We ran PET-MAD-S 1.6 (machine-learned potential) on Hf₂ZrTiSi₄ (hafnium zirconium titanium silicide) in Pmm2 and found that its mean atomic volume is 17 Å3/atom.
We ran PBE on Pt in Fm-3m and found that its mean atomic volume is 16 Å3/atom. In the lab, it shows a volume of 15.09 Å³/atom (diffraction).
We ran PBE on Zn₃B₂Ge₃C₂ in P6̄m2 and found that its mean atomic volume is 13 Å3/atom.
When C₃Sn in P4̄m2 is calculated with PET-MAD-S 1.6 (machine-learned potential), the mean atomic volume is 10 Å3/atom.